DFT results

Q: What does LDA give for Pb2MnO4 in P42/mbc (compare: mixture)?
A: The V0 (LDA) is 14.55 A^3/atom, the E_f (LDA) is -1.556 eV per atom and the LDA max. site moment is 2.28 μB.
Experiment gives Pb2MnO4 (P-421c) a volume of 14.98 Å³/atom (diffraction).

Q: What does HSE06 give for PtGe2Te2I2Cl2 in P-3m1?
A: The computed min. direct gap is 1.30 eV and the computed electronic band gap Eg with SOC included is 0.89 eV.

Q: What does r²SCAN+rVV10 give for Hf6Ge7Se7 in C2/m?
A: The ρ is 9.37 g/cc, the formation energy with respect to competing phases is 65 meV/atom, the atomisation energy per atom is 5.35 eV per atom and the DOS at the Fermi level is 0.12 per eV per atom.

Q: What does r2SCAN give for the (010) surface plane of ScInF4 in Cmcm?
A: The specific surface energy is 0.24 J/m^2.

Task: estimate the a learned potential, on a structure that the potential relaxed and DFT didn't result for OsBeGe in Fdd2.
Answer: MLIP-relaxed volume (no DFT relaxation) 12.10 A^3/atom, ΔEf with both energy and relaxation from an ML potential instead of DFT -0.204 eV per atom and machine-learned force field energy above the hull of competing phases (MLFF-optimised geometry, not optimised by DFT) -14 meV/atom

Q: What does r2SCAN give for Ag4Bi2O5 in Pnna?
A: The Wulff shape elongation is 1.61, the flatness of the minimum-surface-energy crystal shape is 1.26, the relative area of the most exposed facet family in the Wulff construction is 64 %, the surface energy weighted by Wulff facet area fractions is 0.41 J/m^2, the formation energy E_f of 5 nm NPs is -0.610 eV per atom and the degree of sphericity of the equilibrium crystal habit is 0.84.

Q: What does r²SCAN+U give for RbBaPbF5 in Cc?
A: The net magnetic moment μ is 0.00 μB/atom.

Q: What does r2SCAN give for ordered Hg0.6Zn0.4BeTe2 in C222?
A: The hydrogenic donor ionization energy ED is 40.3 meV, the donor Bohr radius is 14.1 Å and the static relative permittivity εr screening a point charge is 12.3.

Q: What does r²SCAN+rVV10 give for RbCrTe2 in R-3m (remark: the magnetic order is undecided)?
A: The largest site-resolved magnetic moment is 3.25 μB, the Js is 0.29 T and the energy of the lowest non-ferromagnetic order relative to the ferromagnetic state is 0.0 meV per magnetic atom.

Task: estimate the r2SCAN result for a neutral O vacancy defect (v(O)) in PdTi2O6 in P42/mnm.
Answer: vacancy-induced change in total magnetic moment 0.00 μB

Task: estimate the r2SCAN result for Pd5Tl in Pmm2.
Answer: E_form -0.13 eV per atom

Q: What does r²SCAN+rVV10 give for CaY6ThON7 in P4/mmm?
A: The atomic volume is 14.9 A^3/atom.

Task: estimate the r2SCAN result for Co47Si23BH in Pm.
Answer: atomic volume 10.3 A^3/atom

Q: What does HSE06 give for Ca7Ta8O27 in R3m?
A: The net magnetic moment μ is 0.00 μB/atom.

Task: estimate the r²SCAN+rVV10 result for Mn4O4(HF)2(H5O2)(OH)4F5 in P-1.
Answer: atomic volume 8.9 A^3/atom

Q: What does r2SCAN give for Er3RhB4 in P-6m2 (remark: 4f moments left out)?
A: The net magnetic moment μ is 0.00 μB/atom.